Calculated properties

Compound; Space group; Case; Functional; Remark; Calculated width of the largest electronic gap close to E_F [eV]; experimental value
CuAlSe2 (copper aluminum selenide); P42/m; neutral aluminum-site vacancy (VAl), 32-atom cell; DFT (LDA); doubtful: the cell, or its vacuum, may be too small for this result; 1.498; undoped CuAlSe2 (I-42d): band gap 2.61 eV (diffuse reflectance)